Measurements on CsPbI3 (Pnma) find a volume of 47.46 Å³/atom (295 K, diffraction). DFT-LDA predicts that CsPbI3 (Pm-3m, cubic) has an average volume per atom of 46 Å^3/atom.

optB88-vdW gives WMoP2I2 (Pmc21, orthorhombic) a DOS within ~0.4 eV of E_F of 0.588 states/eV per atom.

BLYP gives Na2PdC2 (P-3m1) an average volume per atom of 19 Å^3/atom.

DFT (PBEsol) gives MgZnSc4O8 (F-43m, cubic) (uniaxial strain ε = -1.2% along [001]) a hole effective mass (harmonic mean over directions) of 1.349 m0, a strain-induced change in total energy of 0.858 meV/atom and a uniaxial stress (tension positive) of -1.778 GPa.